Within r2SCAN meta-GGA, Y7InN7 in P4/mmm is found to have an area-weighted mean surface energy from the Wulff construction of 0.67 J m-2, a surface area fraction of the dominant form on the equilibrium crystal shape of 58 %, a flatness of the equilibrium crystal habit of 2.93, a crystal elongation from the Wulff construction of 1, a particle sphericity from the Wulff construction of 0.72 and a ΔE_f (5 nm particle) of -1.653 eV atom⁻¹. Sc2CI in P63/mmc, hexagonal was studied in r2SCAN meta-GGA, where its bulk modulus K equals 81 GPa. Within a fit to the RPA's screening (on r²SCAN's bands), Bi7Cs3O9Te3 in P-3, trigonal is found to have a screening wave vector of 1.11 Å⁻¹. Within r2SCAN meta-GGA, Nb2NiMg3O9 in P321, trigonal is found to have a cell volume per atom of 10.7 Å³ per atom. Within r²SCAN+rVV10, Mg3Ca3Te2O12 in P1, triclinic is found to have a shear modulus of 80 GPa and a Young's modulus (Y) of 202 GPa. Within r²SCAN, against HSE06's band edges, a H interstitial defect (H_i) in TiCu4Te4 in I-42m, tetragonal is found to have a donor transition level below the conduction band minimum of 0.92 eV, an energy of the defect's acceptor level (E_VBM = 0) of 0.96 eV, a distance of the deepest charge transition level from the closer band edge of 0.65 eV and a formation energy of interstitial H⁺ with the Fermi level at the valence band maximum (H2 gas reference) of 1.18 eV. a (010)-oriented AlGaSmLaO6 surface in Pc, monoclinic was studied in r2SCAN meta-GGA, where its surface energy γ equals 1.45 J m-2. Within r²SCAN+U, Ni9O14 in P-1 is found to have a bulk modulus K of 186 GPa. The dilute limit of Cu doping in NbTiHf2C4 in P2/m, monoclinic was studied in r2SCAN meta-GGA, where its solution energy of Cu equals 2.59 eV, its dissolution energy of copper at saturation equals 2.59 eV, its Cu-induced volume change per dopant atom equals 8.7 Å3 and its change in heat of solution ΔH_sol on going from the elemental reference to saturation equals 0.00 eV. Within r2SCAN meta-GGA, a (100)-oriented RhNi2Y3Sb3 surface in I-4m2, tetragonal (nonmagnetic calculation) is found to have a workfunction of 3.70 eV. Sr4CaMgAl4N8 in C2 was studied in r2SCAN meta-GGA, where its cell volume per atom equals 14.1 Å³ per atom. a (110)-oriented BiSbO3 surface in P21212, orthorhombic was studied in r2SCAN meta-GGA, where its surface energy γ equals 0.18 J m-2. Within HSE06+D3, AlScTeS2 in P-3m1, trigonal is found to have a ΔE_f of -1.40 eV atom⁻¹. beta-Ga2O3 was studied in HSE06 hybrid DFT, where its calculated E_g equals 4.13 eV. Measurements on Ga2O3 (C2/m) find a band gap of 4.85 eV (beta, monoclinic). Nb3Ir in Pm-3n was studied in revTPSS, where its magnetic moment per atom equals 0.00 μB/atom. Sc4AlN3 in P63/mmc was studied in r2SCAN meta-GGA, where its {0001} Wulff area fraction equals 13 %. ErCl2 in P63/mmc, hexagonal was studied in vdW-DF-cx (remark: 4f levels left out), where its calculated smallest direct bandgap minus fundamental bandgap of an isolated layer equals 1.12 eV, its depth of the highest occupied state below the vacuum level in an isolated layer equals 4.43 eV, its vacuum level difference across the freestanding monolayer equals 0.00 eV, its calculated band gap shift of the free-standing single layer relative to the bulk equals 0.07 eV and its E_exfol equals 15.0 meV/Å^2. CdLa2As4 in Cm, monoclinic was studied in r2SCAN meta-GGA, where its magnetic moment per atom equals 0.00 μB/atom. Within r2SCAN meta-GGA, La2MgO2 in I4/mmm is found to have a bulk modulus K of 42 GPa. CsTiTa2W8Si22N44 in Pm was studied in r2SCAN meta-GGA, where its cell volume per atom equals 13.4 Å³ per atom. Within HSE06 hybrid DFT, TcPbO3 in P31c, trigonal is found to have a calculated E_g (direct) of 2.68 eV. Within HSE06 hybrid DFT, W3TeS5 in Pm, monoclinic is found to have a calculated E_g (direct) of 1.70 eV. a (010)-oriented Ga7InMg4Te16 surface in P1, triclinic was studied in r2SCAN meta-GGA (remark: may be polar), where its surface energy γ equals 0.39 J m-2. Be3ZnO4 in P-43m, cubic was studied in HSE06 hybrid DFT, where its calculated E_g equals 6.27 eV.